| Formula | Space group | Case | Method | Remark | WF [eV] | lab value |
|---|---|---|---|---|---|---|
| TiHf<sub>2</sub>C<sub>3</sub> | I4/mmm | (1 1 0) surface, 9.1 Å thick | r2SCAN+rVV10 | - | 4.16 | - |
| Mn<sub>2</sub>BaP<sub>2</sub> | - | (101) thin film, approximately 7 Å thick, with Sb on the outermost P sites | DFT (PBEsol) | - | 4.30 | - |
| CoFe<sub>4</sub> | C2/m | (1 0 0) surface, 10.5 Å thick | DFT (r2SCAN) | doubtful | 4.56 | - |
| Cu<sub>2</sub>Sb (dicopper antimonide) | P4/nmm | (1 0 0) surface, 5.9 Å thick | vdW-DF2 | - | 4.54 | - |
| ordered Hf<sub>0.5</sub>Ti<sub>0.5</sub>C | P4/mmm | (1 1 0) surface, 8.9 Å thick | DFT (PBE) | - | 4.05 | - |
| alpha-cobalt metal | - | (0001) surface, 14.1 Å thick | PW91 | - | 4.99 | work function 5.1 eV (hcp, (0001) face, 300 K, photoemission) |
| LuAu2In | Fm-3m | (110) surface, 7.4 Å film | DFT (PBEsol) | - | 3.94 | - |
| SrSi<sub>2</sub> (strontium disilicide) | - | (001) thin film, ca. 8 Å thick | AM05 | - | 3.25 | - |
| In<sub>2</sub>Au | - | (111) thin film, approximately 11 Å thick, with Si on the outermost In sites | DFT (LDA) | - | 4.95 | - |
| AlZr<sub>3</sub> | P6<sub>3</sub>/mmc | (0001) surface, 5.0 Å thick | rSCAN | - | 4.18 | - |
| WGeSi | - | (110) thin film, ca. 9 Å thick | DFT (PBEsol) | - | 4.47 | - |
| RuB2-type osmium diboride | - | (1 0 0) surface, 5.7 Å thick | DFT (PBE) | - | 5.16 | - |